First-principles data

[r²SCAN] Sr4V2O9 (P63/m): maximum local spin moment = 0.000 μB
[GGA-PBE] Ga8Mn7Zr6Ge8 (I4/mmm): maximum local spin moment = 3.060 μB
[r²SCAN] Cr4InAgSe8 (F-43m): maximum local spin moment = 2.882 μB
[PBE+U] V3MnAu4O12 (Cm): maximum local spin moment = 4.250 μB
[WC] silver chromium diselenide (AgCrSe2) (R3m), spins ferromagnetic: maximum local spin moment = 2.748 μB [experiment: AgCrSe2 (R3m): ordered moment = 2.53 μB (for Cr, at 1.5 K, by neutron diffraction, on a powder)]
[GGA-PBEsol] Rh3O4 (Fd-3m): maximum local spin moment = 1.187 μB
[HSE] lead iron tantalate (Pb2FeTaO6) (P4/mmm) (remark: not the ground state): maximum local spin moment = 4.258 μB [experiment: Pb2FeTaO6 (alloy, R3m): ordered moment = 3.08 μB (for Fe, 10 K, neutron powder diffraction)]
[PBE+U] Ba5VSn4O15 (Cmmm): maximum local spin moment = 1.140 μB
[PBE+U] NiCuKO2 (Cmcm): maximum local spin moment = 1.280 μB
[GGA-PBE] Mn4Na3Ge4 (I-43m): maximum local spin moment = 2.840 μB
[GGA-PBE] Ga4Mn (Im-3m): maximum local spin moment = 1.212 μB [experiment: ordered moment = 0.8 μB (cubic PtHg4 type, for Mn, 1.5 K, neutron powder diffraction)]
[GGA-PBE] Al2FeLa3O9 (P4/mmm), +3% uniaxial strain along [001] (remark: doubtful): maximum local spin moment = 3.020 μB, E_strained − E_unstrained = 4.785 meV per atom
[PBE+U] FeMg3Sr4F16 (Cm): maximum local spin moment = 3.780 μB
[GGA-PBE] ZrCo2PbO6 (P4/mmm) (remark: doubtful): maximum local spin moment = 0.224 μB
[PBE+U] Zn3Hg6Eu2 (R-3c): maximum local spin moment = 6.760 μB
[GGA-PBEsol] alpha-FePO4 (P3121) (remark: not the ground state): maximum local spin moment = 3.915 μB [experiment: FePO4 (Pnma): ordered moment = 4.15 μB (for Fe, at 2 K, by neutron diffraction, on a powder)]